Computed values

At the PBEsol level, rhombohedral Ti4HfC2N3 [No. 160] (+0.5% biaxial strain in the (0001) plane) shows a cell volume per atom of 10.1 Å^3/atom.

According to PET-MAD-S 1.6 (machine-learned potential), rhombohedral AgInBr2 [No. 160] has a cell volume per atom of 37.7 Å^3/atom.

At the PET-MAD-S 1.6 (machine-learned potential) level, tetragonal Lu3Si2F [No. 115] (remark: doubtful: it relaxed to a cell whose proportions differ from the given one's by over 8%) shows a cell volume per atom of 21.5 Å^3/atom.

According to PET-OMat-S (machine-learned potential), tetragonal BiTh2N2 [No. 139] (at 4 GPa) has a cell volume per atom of 22.4 Å^3/atom. As measured, BiTh2N2 (I4/mmm) at ambient pressure has a volume of 22.62 Å³/atom (diffraction).